Computed values

* rhombohedral Ga5As4Sb (R3m), -2.4% uniaxial strain along [0001]: PET-OMat-S (machine-learned potential) V/N 24.7 Å3/atom
* monoclinic MnCdCu4Si2Se8 (Pm): PET-OMat-S+D3(BJ) (machine-learned potential) min. optical phonon freq. at Γ (imag. as negative) 34.57 cm⁻¹
* Li2BiNbO6 (R3): GGA-PBE (remark: doubtful: it includes the strain energy of another functional's geometry) ΔH_f -1.85 eV/atom
* trigonal GeSi3 (P3m1): PET-MAD-S 1.6 (machine-learned potential) G_Hill 53.37 GPa, Young's modulus (Voigt–Reuss–Hill average) 132.2 GPa, C11 160.8 GPa, C12 53.39 GPa, C13 34.75 GPa, C33 189.5 GPa
* monoclinic Sn5Ge3O8 (Cm): rev-vdW-DF2 V/N 16.9 Å3/atom
* orthorhombic RuPd2Ni3Si3 (Amm2): r²SCAN DOS near E_F (about ±0.2 eV) 0.441 states/eV per atom
* Y3Ag4 (R-3): PET-OMat-S (machine-learned potential) min. optical phonon freq. at Γ (imag. as negative) 36.12 cm⁻¹
* trigonal Mg2HgS3 (P3m1), on the lattice of Cd2HgS3: GGA-PBEsol computed min. direct gap 0.625 eV
* cubic nickel sulphide (Fm-3m), +1% biaxial strain in the (001) plane: BLYP V/N 14.5 Å3/atom; vs measured: unstrained NiS (R3m): volume 14.02 Å³/atom (diffraction)
* orthorhombic Hf2ZrSe6 (Immm): GGA-PBE total DOS at the Fermi energy 0.266 states/eV per atom
* LuGa3 (Pm-3m): PET-OMat-S (machine-learned potential) V/N 18.9 Å3/atom; vs measured: volume 18.11 Å³/atom (diffraction)
* trigonal Ag5InPO6 (P312): MACE-MPA-0 (machine-learned potential) B_0 131 GPa
* orthorhombic GaAlAsSb (Pmm2): GGA-PBEsol density ρ 4.718 g/cm^3, average distance from each atom to its closest neighbor 2.526 Å, a 4.179 Å, lattice parameter b 4.180 Å, lattice parameter c 5.911 Å, mean distance between the arsenic site and the 4 closest atoms 2.498 Å
* orthorhombic CoNi3B2 (Fmm2), +2% uniaxial strain along [001], other dimensions held: PET-OMat-S (machine-learned potential) strain energy E_s 4.445 meV/atom, uniaxial normal stress (compression negative) 8.026 GPa
* monoclinic Sn3GeO4 (P2_1), -3% biaxial strain in the (010) plane, other dimensions held: rev-vdW-DF2 m_h* (harmonic average over directions) 1.098 m0, strain energy E_s 10.26 meV/atom, average of the two in-plane principal stresses (tension taken as positive) -2.890 GPa
* MnFeCl4, sheet: PBEsol+U E_vac − E_CBM 4.13 eV
* TiMoAl4 (Amm2): PET-MAD-S 1.6 (machine-learned potential) min. optical phonon freq. at Γ (imag. as negative) 190.1 cm⁻¹
* orthorhombic Ca2Co2O5 (Pbam): HSE largest local magnetic moment (spin contribution) 1.752 μB
* In (Im-3m): GGA-PBE DOS near E_F (about ±0.2 eV) 0.476 states/eV per atom, mean magnitude of the group velocity on the Fermi surface 14.48 10⁵ m/s
* tetragonal Pb3ZrTi2O9 (P4mm), +1.6% uniaxial strain along [001]: GGA-PBE V/N 14.6 Å3/atom
* monoclinic CoCu (Cm): GGA-PBEsol shortest Cu nearest-neighbor distance 2.447 Å
* tetragonal strontium hafnium oxide (P4/mbm), -4.5% biaxial strain in the (110) plane: GGA-PBEsol average of the two in-plane principal stresses (tension taken as positive) -21.77 GPa
* tetragonal ditantalum pentoxide (I4/mmm): HSE06@PBE computed E_g 3.48 eV; vs measured: Ta2O5 (phase not stated): band gap 4.0 eV (n-type)
* monoclinic yttrium orthotantalate (P2/c): LDA ΔH_f -3.63 eV/atom; vs measured: formation enthalpy -2067 kJ/mol (M' monoclinic, powder, 298 K, oxide melt solution calorimetry with literature oxide enthalpies)